DFT results

cubic silicon hexaboride / r²SCAN+D3 (remark: D3 may have made this false) / formation energy 0.51 eV per atom [observed: SiB6 (phase not stated): formation enthalpy -122 kJ/mol]
scheelite strontium tungstate [I4$_1$/a, no. 88] / r²SCANh (remark: the highest polar mode's) / TO phonon at Γ 818 cm⁻¹
delta-molybdenum mononitride [P6$_3$mc, no. 186] / BEEF-vdW / volume 10.2 Å³ per atom [observed: volume 10.01 Å³/atom (diffraction)]
In$_2$Na$_2$GeS$_6$ [Cc, no. 9] / DFT (r2SCAN) / cohesive energy 3.52 eV per atom
erbium chloride [C2/m, no. 12] / r²SCAN+rVV10 / volume 29.0 Å³ per atom
zinc blende aluminum phosphide [F$\bar{4}$3m, no. 216] / r²SCANh / calculated band gap 2.40 eV [observed: band gap 2.45 eV (300 K)]
Rh$_2$GdSi$_2$ [I4/mmm, no. 139] / optB88-vdW / formation energy -1.05 eV per atom
CuAl2-type iron digermanide / PBE+D3 / spin moment of Fe 1.34 μB [observed: ordered moment 1 μB (for Fe, 4.2 K, approximate)]
magnesium aluminate spinel / HSEsol / highest phonon at Γ with LO-TO splitting 869 cm⁻¹
rock salt potassium bromide [Fm$\bar{3}$m, no. 225] / r²SCAN+D3 (remark: of the electrons alone, at long wavelengths) / refractive index 1.57 / birefringence 0.000 [observed: refractive index 1.5594 (fcc, at 589 nm)]
minium (lead(II,IV) oxide) / vdW-DF-cx / lattice constant a 8.834 Å / lattice constant c 6.676 Å [observed: a = 8.788, c = 6.551 Å]
inverse spinel nickel ferrite [Imma, no. 74] / DFT (PBE) (remark: in the model cell's axes, which needn't be the real crystal's) / elastic constant C11 259 GPa / elastic constant C12 116 GPa / elastic constant C13 131 GPa / elastic constant C33 242 GPa / elastic constant C44 65.2 GPa / elastic constant C66 51.2 GPa
rubidium hexafluorozirconate [P$\bar{3}$m1, no. 164] / HSEsol / volume 17.1 Å³ per atom [observed: volume 17.60 Å³/atom (diffraction)]
scheelite-type barium tungstate [I4$_1$/a, no. 88] / DFT (PBE) / lattice constant a 5.689 Å / lattice constant c 12.867 Å [observed: a = 5.6, c = 12.639 Å (H0_4 type, tetragonal, X-ray diffraction)]
sodium sulfite [P$\bar{3}$, no. 147] / hybrid DFT (HSE06) / lattice constant a 5.474 Å / lattice constant c 6.154 Å [observed: a = 5.451, c = 6.152 Å (hexagonal)]
wolframite InTaO4 [P2/c] / BLYP / volume 12.8 Å³ per atom [observed: volume 11.98 Å³/atom (diffraction)]
K3YF6 [P21/c] / PBE0 / formation energy -3.48 eV per atom
chalcopyrite zinc tin arsenide [I$\bar{4}$2d, no. 122] / MS2 / bulk modulus 61 GPa
BaKB$_5$O$_9$ [P2$_1$/c, no. 14] / r²SCAN+D3 / volume 12.2 Å³ per atom [observed: volume 12.29 Å³/atom (296 K, diffraction)]
chalcopyrite copper gallium diselenide / revPBE / lattice constant a 5.725 Å / lattice constant c 11.355 Å [observed: a = 5.618 Å]
Sm2Ti2O5S2 [I4/mmm] / LAK / formation energy -3.18 eV per atom
chalcopyrite cadmium germanium arsenide / DFT (r2SCAN) / lattice constant a 5.980 Å / lattice constant c 11.310 Å [observed: a = 5.943, c = 11.217 Å (tetragonal)]
PtLa [Cmcm, no. 63] / optB88-vdW / volume 25.4 Å³ per atom
zircon dysprosium vanadate / PBE+D3 / isotropic shear modulus 50.7 GPa / isotropic Young's modulus 136 GPa / isotropic Poisson's ratio 0.336 / elastic constant C11 252 GPa / elastic constant C12 48.7 GPa / elastic constant C13 85.8 GPa [observed: C11 242 GPa, C12 50 GPa (tetragonal I4_1/amd, 298 K, Brillouin scattering)]